DFT results

WC run on ZnTe [P6422], +2.4% biaxial strain in the (11-20) plane finished: lowest optical phonon at the zone centre (negative if imaginary) = 34.02 cm⁻¹
HSE06+D3 run on alpha-mercury sulfide finished: theoretical band gap = 2.6 eV; vs expt.: band gap = 2.1 eV (red HgS)
PET-OMat-S (machine-learned potential) run on WRu₂Ni [P4/mmm, no. 123] (remark: without LO-TO splitting) finished: top optical phonon = 229 cm-1
r2SCAN+rVV10 run on SrPbCl₂I₂ [P-1, no. 2] finished: energy of formation = -1.9 eV/atom
rev-vdW-DF2 run on 3R-WS2 [R3m], +1.5% shear strain between [1-100] and [11-20] (remark: without LO-TO splitting) finished: top optical phonon = 425 cm-1; vs expt.: unstrained WS2 (P63/mmc): highest zone-centre phonon = 438.3 cm⁻¹ (powder, 300 K, infrared reflectance)
SevenNet-0 (machine-learned potential) run on NbRh2 [Cmcm] finished: lowest optical phonon at the zone centre (negative if imaginary) = 74.18 cm⁻¹
r2SCAN+rVV10 run on H₃S₂ [P1, no. 1] finished: theoretical band gap = 3.8 eV
PBEsol run on ScTl₂InCl₆ [R3, no. 146], +3% uniaxial strain along [1-100], other dimensions held (remark: without LO-TO splitting) finished: top optical phonon = 263 cm-1